{"compound": "RbSn2P3O12", "space_group": "R-3", "system": "+0.8% uniaxial strain along [0001]", "method": "DFT-r2SCAN", "⟨ε_⊥⟩ [%]": -0.287}
{"compound": "GeSSe", "system": "two-dimensional structure", "method": "DFT-HSE06", "remark": "doubtful", "electron affinity (EA) [eV]": 5.61}
{"compound": "SnHfSiO₆", "space_group": "P2, No. 3", "system": "under uniaxial strain of -1.5% in the [010] direction", "method": "DFT-PBEsol", "remark": "doubtful", "hole effective mass (harmonic mean over directions) [m0]": 4.445}
{"compound": "L10 PtZn", "space_group": "P4/mmm", "method": "DFT-PBE", "enthalpy of formation [eV per atom]": -0.55}
{"compound": "rhombohedral BaTiO3", "space_group": "R3m", "lab value": "volume 12.84 Å³/atom (diffraction)", "method": "DFT-PBEsol", "V/N [Å^3/atom]": 12.8}
{"compound": "ZrNbN₂", "space_group": "P4/mmm, No. 123", "system": "(001) plane strained biaxially by -3%", "method": "PET-OMat-S (machine-learned potential)", "V/N [Å^3/atom]": 11.0}
{"compound": "Au₃TaS₂Te₂", "space_group": "Cmm2, No. 35", "method": "SCAN", "calculated energy band gap [eV]": 0.81}
{"compound": "Ta₃Cr₃Ga₂", "space_group": "Pmm2, No. 25", "method": "PET-OMat-S (machine-learned potential)", "V/N [Å^3/atom]": 15.0}
{"compound": "HfNiGeSi", "space_group": "Pmn21", "system": "+2.4% biaxial strain in the (010) plane", "method": "DFT-r2SCAN", "N(E) within ~0.2 eV of E_F [states/eV per atom]": 0.342}
{"compound": "Mg₂Zn₃O₅", "space_group": "R3m, No. 160", "system": "(101̄0) plane strained biaxially by -1%", "method": "DFT-PBEsol", "lattice parameter a [angstrom]": 3.250, "lattice constant c [angstrom]": 38.92, "mass per unit volume [g/cc]": 4.593, "average distance from each atom to its closest neighbor [angstrom]": 1.963, "d_min(O–first shell) [angstrom]": 1.959, "longest O bond length in the first coordination shell [angstrom]": 1.980}
{"compound": "MoPBr", "space_group": "P6̄m2, No. 187", "system": "constrained to the MoAsBr lattice", "method": "PBE+D3(BJ)", "average distance from each atom to its closest neighbor [angstrom]": 2.561, "avg. NN distance at the P site (3 neighbors) [angstrom]": 2.473}
{"compound": "cubic lead hafnate", "space_group": "Pm3̄m, No. 221", "method": "PW91", "remark": "doubtful", "hole effective mass (harmonic mean over directions) [m0]": 0.518}
{"compound": "Bi₂SiWO₈", "space_group": "Pm, No. 6", "method": "DFT-PBE", "calculated minimum vertical band gap [eV]": 1.878}
{"compound": "tetragonal perovskite strontium zirconate", "lab value": "SrZrO3 (Pnma): formation enthalpy -1767.3 kJ/mol, or -3.6634 eV/atom (298 K)", "method": "DFT-PBE", "enthalpy of formation [eV per atom]": -3.30}
{"compound": "SnZnO₂", "space_group": "Pmma, No. 51", "method": "DFT (LDA)", "enthalpy of formation [eV per atom]": -1.24}
{"compound": "ScAl2Sb3", "space_group": "P-6m2", "method": "MS2", "remark": "doubtful: it includes the strain energy of another functional's geometry", "enthalpy of formation [eV per atom]": -0.25}